First-principles data

[PET-OMat-S (machine-learned potential)] wurtzite aluminum nitride [No. 186], uniaxial strain ε = +1% along [0001] (remark: without LO-TO splitting): highest zone-center phonon frequency = 699 cm⁻¹ [experimental value: AlN (F-43m): highest zone-centre phonon 646 cm⁻¹ (film, infrared spectroscopic ellipsometry)]